First-principles data

## TaMoTe4, sheet
PBEsol results
electron work function: 5.01 eV

## TaTi2Se6 (#12), sheet, 1 monolayer
rVV10 results
electron work function: 5.15 eV

## Fe, (0001) film, ≈10 Å thick, Fe → Cu substitution at the outermost Fe sites
PBEsol results
remark: doubtful
electron work function: 5.08 eV

## W3Re (R-3m), (0001) surface, 5.4 Å film
r2SCAN results
electron work function: 4.34 eV

## (11-20) CoNiGeSi3 surface (#160), slab thickness = 5.7 Å
r2SCAN results
electron work function: 4.96 eV

## TaNbSeSTe2, sheet
HSE06 results
remark: doubtful: the step to a band edge, which was taken from another method's bands, may not hold here
electron work function: 5.27 eV

## (100) rutile IrO2 surface, slab thickness = 9.1 Å
LDA results
electron work function: 6.24 eV

## IrCo2Ni (Pmmm), (110) surface, 6.3 Å film
PBE results
remark: not the ground state
electron work function: 5.13 eV

## 1T-TaSe2, sheet, layer count 3
optB88-vdW results
electron work function: 4.85 eV
expt.: TaSe2 (P63/mmc): work function = 5.5 eV (film, 4 layers, in-situ ultraviolet photoemission)

## HfSeTe (P3m1), sheet, 3 layers
PBE+D3(BJ) results
remark: doubtful
electron work function: 4.85 eV

## ScVSi4 (F222), (110) surface, 4.2 Å film
PBE results
electron work function: 3.96 eV

## (010) TiPdSi2 surface (#26), slab thickness = 14.3 Å
optB88-vdW results
electron work function: 4.77 eV